Simulation summary

C2H3AgClN (P21/m, no. 11), at 6 GPa | evGW0@PBEsol | calculated smallest direct gap: 5.049 eV
Hf2TaAu (P4/mmm, no. 123) | r2SCAN | ρ: 15.53 g/cm^3 | ⟨d_NN⟩: 2.942 Å | unit cell dimension a: 3.314 Å | cell length c: 7.154 Å | average nearest-neighbor distance at the 8-coordinate Au site: 2.960 Å
Ruddlesden-Popper Ba2SnO4 (I4/mmm, no. 139), +1% uniaxial strain along [110] | MACE-MPA-0 (machine-learned potential) | V/N: 17.1 A^3/atom; vs experimental value: unstrained Ba2SnO4 (I4/mmm): volume = 16.17 Å³/atom (diffraction)
Cs2K2ZnAs2 (R-3m, no. 166), on the lattice of Cs2K2ZnSb2 | DD-r2SCANH | calculated bandgap energy: 1.54 eV
AlN (Fm-3m), -3.6% biaxial strain in the (001) plane | r2SCAN | lowest optical phonon frequency at Γ (imaginary shown as negative): 300.1 cm-1 | average high-frequency dielectric constant: 4.652 | orientationally averaged refractive index in the long-wavelength limit: 2.157 | birefringence (n_e − n_o): 0.072; vs experimental value: unstrained AlN (P63mc): electronic permittivity = 4.6, refractive index = 2.11 (at 1550 nm, 300 K)
Mg3BN3 (P63/mmc), +0.75% biaxial strain in the (0001) plane | rev-vdW-DF2 | ΔE vs. the undeformed cell: 0.954 meV per atom | average in-plane normal stress (+ tensile, − compressive): 1.538 GPa
rock-salt CsF (Fm-3m, no. 225), +2.25% biaxial strain in the (001) plane, other dimensions held | r2SCAN | electron band mass: 0.43 mₑ
HfZrIr2As2 (P-4m2) | HSE06 | heat of formation: -1.13 eV per atom
ordered ZnSe0.5Te0.5 (Pmmn, no. 59) | r2SCAN+SOC | V/N: 21.2 A^3/atom
Ca2NiAuIn4 (Amm2, no. 38) | optB88-vdW (remark: doubtful: it includes the strain energy of another functional's geometry) | mixing energy relative to CaNiIn2 and CaAuIn2 in the Cmcm structure: 6.874 meV per atom
PdAu2Zn (I-4m2, no. 119) | HSEsol | V/N: 15.5 A^3/atom
Ta2W2Mo (C2/m, no. 12) | MS-B86bl | V/N: 16.4 A^3/atom
Ta2IrAl3 (P63/mmc) | r2SCAN | ρ(300 K): 45.3 micro-ohm cm
TaNb2Cr2Mo (Cmmm, no. 65), +1.2% biaxial strain in the (010) plane | CHGNet 0.3.0 (machine-learned potential) | lowest optical phonon frequency at Γ (imaginary shown as negative): 38.26 cm-1
MgZnBe2Se4 (I-4) | LDA | heat of formation: -0.86 eV per atom
Be3Mn3Se4Te2 (P3m1, no. 156) | PBEsol+SOC (remark: not the ground state) | density of states N(E) averaged over approximately E_F ± 0.4 eV: 0.446 states/eV per atom | highest spin magnetic moment among all atomic sites: 4.243 Bohr magnetons | maximum absolute local orbital moment: 0.058 Bohr magnetons
MoC (P21/m, no. 11) | r2SCAN | density of states N(E) averaged over approximately E_F ± 0.4 eV: 0.476 states/eV per atom | Γ-point frequency of the computational cell's topmost phonon branch: 626.4 cm-1
AgPN2 (I-42d, no. 122) | TM | electron band mass: 0.46 mₑ
hexagonal ZrO, +5.4% shear strain between [0001] and [1-100] | r2SCAN | lowest optical phonon frequency at Γ (imaginary shown as negative): 186.6 cm-1
Mg4ZnS2Se3 (Imm2), -0.75% biaxial strain in the (001) plane | r2SCAN | unit cell dimension a: 4.054 Å | cell length b: 20.28 Å | cell length c: 5.828 Å | ρ: 3.213 g/cm^3 | ⟨d_NN⟩: 2.446 Å | minimum first-shell distance around Se: 2.473 Å
W3Ru (Immm) | MS-PBEl | V/N: 15.3 A^3/atom
InGa2P2As (P1) | OFR2 (remark: doubtful: it includes the strain energy of another functional's geometry) | mixing energy relative to Ga3P2As and In3P2As in the C222 structure: 16.03 meV per atom
ScHfTi2O4 (P2/m, no. 10) | SevenNet-l3i5 (machine-learned potential) | lowest optical phonon frequency at Γ (imaginary shown as negative): -62.84 cm-1
Mo2S2SeTe (P3m1, no. 156) | optB88-vdW | lowest optical phonon frequency at Γ (imaginary shown as negative): 26.95 cm-1